First-principles data

Q: What does GGA-PBEsol give for hcp Mg (space group P63/mmc) (-2.4% biaxial strain in the (11-20) plane, other dimensions held) (remark: without LO-TO splitting)?
A: The highest Γ-point phonon frequency is 280 cm^-1.
In the lab, unstrained Mg (hcp, P63/mmc) shows a highest zone-centre phonon of 7.23 THz, or 241 cm⁻¹ (290 K, Γ3+ mode, from force-constant fit to measured phonon data).

Q: What does GGA-PBE give for a freestanding sheet of ordered HfS₁.₂₅Te₀.₅Se₀.₂₅?
A: The avg. NN distance r_NN is 2.613 Å, the thickness between the outermost atoms is 3.568 Å, the cell parameter a is 3.723 Å, the cell parameter along the b axis is 12.91 Å and the average distance from the Hf site to its 6 nearest neighbors is 2.655 Å.

Task: estimate the AM05 result for ordered Hf₀.₂₅Zr₀.₇₅O₂ (space group P4̄m2) (+0.75% biaxial strain parallel to (100)).
Answer: volume 11.2 A^3/atom

Task: estimate the r²SCAN result for VNbO₄ (space group I4̄m2) (NM calculation).
Answer: volume 11.3 A^3/atom

Q: What does GGA-PBEsol give for ordered CdS₀.₈Se₀.₂ (space group R3m) (external pressure of 6 GPa)?
A: The theoretical electronic band gap is 0.84 eV.

Q: What does DFT-LDA give for hcp V (space group P63/mmc)?
A: The density of states within about 0.2 eV of the Fermi energy is 1.637 states/eV per atom and the average band velocity magnitude at E_F is 3.463 10⁵ m/s.

Q: What does MACE-MPA-0 (machine-learned potential) give for GdLaSi₄ (space group I4̄m2) (remark: without LO-TO splitting)?
A: The highest Γ-point phonon frequency is 403 cm^-1.

Q: What does PBE0@PBE give for paraelectric LN (space group R3̄c) (+1% biaxial strain parallel to (112̄0))?
A: The theoretical electronic band gap is 5.06 eV.
Measurements on unstrained LiNbO3 (R3c) find a band gap of 3.76 eV (powder, diffuse reflectance).